Calculated properties

Crystal	Symmetry	Case	Functional	Remark	Average volume per atom [Å³ per atom]	observed
Ag4PtPdY6	I4/mmm, no. 139	-	r2SCAN+SOC	-	23	-
Ni2RhTi3	P4/mmm, no. 123	-	PBEsol	-	14	-
SbB3P2As2	P3m1	-	SevenNet-l3i5 (machine-learned potential)	-	16	-
AuAg2RbS2	C2/m, no. 12	-	HSE06	-	31	-
Rb3SbTe3	R3m, no. 160	-	B3PW91	-	46	-
Ca4BiTe2Br	I4/mmm	-	LDA	-	30	-
Cs2SeN2	R-3m, no. 166	-	PBEsol	-	30	-
VSi2	Cmcm, no. 63	-	r2SCAN-L	-	13	VSi2 (P6422): volume 12.82 Å³/atom (diffraction)
PdPt3Ag4	C222	-	PBEsol	-	16	-
Zn3Ag2Sc	P6/mmm, no. 191	-	PBEsol	-	17	-
Ag2B	Pnnm	-	r2SCAN	doubtful: it relaxed to a cell whose proportions differ from the given one's by over 8%	15	-
NaHClF	Pmn2_1, no. 31	-	SevenNet-l3i5 (machine-learned potential)	-	17	-
PdCa2Se	R-3m, no. 166	-	PBEsol	-	25	-
CuTi4AgPt4	Pmm2, no. 25	-	EAM (force field)	-	16	-
MnIrV	P6_3/mmc, no. 194	-	mBEEF	-	12	-
GaTiSi	Cmcm, no. 63	external pressure of 12 GPa	PBEsol	-	14	-